DFT results

Crystal; Symmetry; expt.; Method; Average volume per atom [Å^3/atom]
CGeSi6; Cm; -; LDA; 17.5
tetragonal HfO2; -; HfO2 (P21/c): volume = 11.53 Å³/atom (diffraction); PBE; 11.2
HfS5SeSn2; Cm; -; PBE+D3(BJ); 23.1
BNbS4; I41/amd; -; MACE-MPA-0 (machine-learned potential); 17.8
ordered Hf0.5Zr0.5O2; P2_1; -; MACE-MPA-0 (machine-learned potential); 11.5
ordered KBr0.5Cl0.5; P4/mmm; -; PBE; 30.6
geikielite (MgTiO3); R-3; volume = 10.26 Å³/atom (diffraction); PBE+U; 10.7
Sr4Al3GaSi4H4; P3m1; -; PET-OMat-S (machine-learned potential); 19.1